crystal & space group & case & method & remark & magnetic moment [μB/atom] & experiment \\
\hline
trigonal Ag2CrS2F & P-3m1, trigonal & spins up-up-down-down & DFT-PBEsol & - & 0.00 & - \\
half-Heusler MnPtSn & F-43m, cubic & - & DFT-PBEsol & - & 1.18 & net moment = 1.14 μB/atom \\
tetragonal Ru6CoNi3 & P4mm, tetragonal & on the lattice of Fe6CoNi3 & DFT-r2SCAN & - & 0.14 & - \\
tetragonal VFeNi2 & P4/mmm, tetragonal & +1% biaxial strain in the (001) plane, other dimensions held & rev-vdW-DF2 & doubtful & 0.22 & - \\
monoclinic RuRhCo4 & C2/m, monoclinic & - & HSE03 & doubtful: the cells may be in different spin or electronic states, so their differences needn't come from the stated change & 1.79 & - \\
tetragonal potassium cobalt fluoride & P4/mmm, tetragonal & - & SCAN & - & 0.00 & - \\
tetragonal LaMn2GeSi & I4mm, tetragonal & +1.5% biaxial strain in the (001) plane & DFT-PBEsol & - & 0.71 & - \\
tetragonal Sc2ZrCo3 & P4/mmm, tetragonal & - & DFT-PBEsol & doubtful & 0.11 & - \\
Fe14CoNi & I4/mmm & - & DFT-PBEsol & - & 2.22 & - \\
tetragonal Ag2CoSnS4 & I-4, tetragonal & - & DFT-r2SCAN & - & 0.00 & - \\
hexagonal Ni10CuPd & P-6m2, hexagonal & - & DFT-PBEsol & - & 0.58 & - \\
orthorhombic ScZr5Co6 & Immm, orthorhombic & spins ferromagnetic & DFT-PBEsol & - & 0.19 & - \\